trigonal W₂Sn₂Se₇Te (P3m1, trigonal) by PBE (remark: doubtful: it includes the strain energy of another functional's geometry) -> heat of formation -0.2 eV per atom
trigonal Ga₃AlN₃Sb (P3m1, trigonal), (0001) biaxial strain, ε = +2% by LDA -> DOS near EF (about ±0.2 eV) 0.129 states/eV per atom
Bi-II by PBE -> DOS near EF (about ±0.4 eV) 0.576 states/eV per atom, relative energy E_rel (reference: Pm-3m structure) -4.53 meV per atom
cubic Ba₂OsInO₆ (Fm-3m, cubic) by PBEsol (remark: not the ground state) -> bulk modulus 159 GPa
cubic perovskite KFeF₃ by LDA (remark: not the ground state) -> highest spin magnetic moment among all atomic sites 3.655 μB; vs experiment: ordered moment = 4.4 μB (perovskite, for Fe, neutron diffraction)
wurtzite GaAs (P63mc) by PBE -> elastic Debye temperature θD 318.7 K, hole effective mass (harmonic mean over directions) 0.090 mₑ; vs experiment: GaAs (F-43m): Debye temperature = 350 K; GaAs (zincblende, F-43m): hole mass = 0.45 m_e
SnHfS3 (Pnma), -3% uniaxial strain along [010] by HSEsol -> calculated energy gap 1.4 eV
SnGeSeTe, 2D form, uniaxial ε = -1.6% along the shortest lattice translation by rev-vdW-DF2 (remark: doubtful) -> ionization potential (IP) 4.1 eV
cubic Cd₃MnO₄ (Pm-3m, cubic), uniaxially strained by -3% along [001] by PET-OMat-S (machine-learned potential) -> strain energy Es 4.809 meV per atom, tension-positive uniaxial stress -4.042 GPa
tetragonal CrFePd₆ (I4mm, tetragonal), [110] axis strained by +1.5%, remaining dimensions unchanged by LDA (remark: doubtful: the run may have ended in a false, metastable or unconverged electronic or spin state) -> average nearest-neighbor distance 2.656 Å, smallest first-neighbour distance of iron 2.641 Å, maximum first-shell Fe–neighbour separation r_max 2.708 Å
beta-Mg3As2 (P-3m1) by PBEsol+SOC -> GH 25.94 GPa, VRH Young's modulus 67.45 GPa, second-order elastic constant C11 100.9 GPa, second-order elastic constant C12 48.03 GPa, second-order elastic constant C13 29.43 GPa
Ru4Ir (P-3m1) by PBE -> mean atomic volume 14 Å³ per atom
orthorhombic YNbB₄ (Pmmm, orthorhombic) by PBEsol -> lattice parameter a 3.150 Å, cell length b 3.525 Å, c lattice constant 5.521 Å, density ρ 6.095 g/cc, average nearest-neighbor distance 2.033 Å
epsilon-Ag₃Sn (Pmmn, orthorhombic), (010) biaxial strain, ε = +1.5% by PBEsol -> DOS near EF (about ±0.2 eV) 0.271 states/eV per atom, ⟨σ∥⟩ (tension positive) 2.192 GPa
hexagonal Pd₈In₃Sb (P-6m2, hexagonal) by PBEsol (remark: doubtful: it includes the strain energy of another functional's geometry) -> heat of formation -0.5 eV per atom
tetragonal Ba₃TaTi₂O₉ (P4/mmm, tetragonal), (001) biaxial strain, ε = -2% by r2SCAN -> calculated energy gap 0.0 eV
Mo₂SSe₃, 2D form by PBEsol (remark: doubtful) -> ionization potential (IP) 5.3 eV
monoclinic Hf₆CN₅ (C2/m, monoclinic), [100] axis strained by +1.6%, remaining dimensions unchanged by PBEsol -> DOS near EF (about ±0.4 eV) 0.255 states/eV per atom
orthorhombic CaMgCo₂Al₈ (Cmmm, orthorhombic) by PET-OMat-S (machine-learned potential) -> heat of formation -0.3 eV per atom
monoclinic SnSi₃O₈ (P2/m, monoclinic) by LDA -> calculated minimum vertical band gap 2.981 eV
orthorhombic NbW₃C₂N₂ (Pmm2, orthorhombic), (001) biaxial strain, ε = -2% by PBEsol -> DOS near EF (about ±0.2 eV) 0.222 states/eV per atom, strain energy Es 24.37 meV per atom, ⟨σ∥⟩ (tension positive) -19.16 GPa
1T-SnS₂, (0001) biaxial strain, ε = +0.8% by LDA -> calculated energy gap 1.0 eV; vs experiment: SnS2 (P-3m1): band gap = 2.2 eV (n-type)
monoclinic AgCu₂Sn (Pm, monoclinic), uniaxially strained by +2.4% along [001] by r2SCAN -> maximum first-shell Cu–neighbour separation r_max 3.350 Å, strain averaged over the two transverse directions -0.807 %
rhombohedral BiCu₃S₃ (R-3, rhombohedral) by LDA -> electron effective mass m* 0.19 mₑ
tetragonal PbZnTe₂ (P-4m2, tetragonal) by PET-MAD-S 1.6+D3(BJ) (machine-learned potential) (remark: doubtful: the cell is unstable against strain in DFT) -> second-order elastic constant C11 49.18 GPa, second-order elastic constant C12 21.71 GPa, second-order elastic constant C13 33.98 GPa, second-order elastic constant C33 61.89 GPa, second-order elastic constant C44 -44.88 GPa
orthorhombic SnTeO₄ (Cmmm, orthorhombic) by PBEsol -> maximum first-shell Te–neighbour separation r_max 2.179 Å
tetragonal Sr₂SnPbO₆ (P4/mmm, tetragonal), P = 2 GPa by PBE -> mean atomic volume 15 Å³ per atom
rhombohedral Bi₂FeAlO₆ (R3, rhombohedral), (0001) biaxial strain, ε = +1% by MACE-MPA-0 (machine-learned potential) (remark: not the ground state) -> mean atomic volume 13 Å³ per atom
monoclinic SiO₂ (C2, monoclinic), [010] axis strained by -3%, remaining dimensions unchanged by BKS (force field) -> strain energy Es 5.393 meV per atom, tension-positive uniaxial stress -3.193 GPa
cubic NiCu₂ (Fm-3m, cubic) by PBEsol -> bulk modulus 137 GPa
YbZrS2F2 (P4mm) by PBEsol -> DOS near EF (about ±0.2 eV) 0.069 states/eV per atom
hexagonal Sc₆FeSb₂ (P-62m, hexagonal), (0001) biaxial strain, ε = -1% by PBEsol -> mean atomic volume 21 Å³ per atom; vs experiment: unstrained Sc6FeSb2 (P-62m): volume = 21.81 Å³/atom (diffraction)